DFT results

We ran PET-OMat-S (machine-learned potential) on trigonal Te (remark: doubtful: it relaxed to a cell whose proportions differ from the given one's by over 8%; without LO-TO splitting) and found that its ω_max(Γ) is 132 1/cm. In the lab, it shows a highest zone-centre phonon of 140 cm⁻¹ (trigonal, 300 K, Raman scattering).
We ran GW (G0W0 from LDA) on CsCl-type RbI and found that its calculated direct band gap is 5.482 eV. When RbI (rocksalt, Fm-3m) is measured, the band gap is 6.1 eV.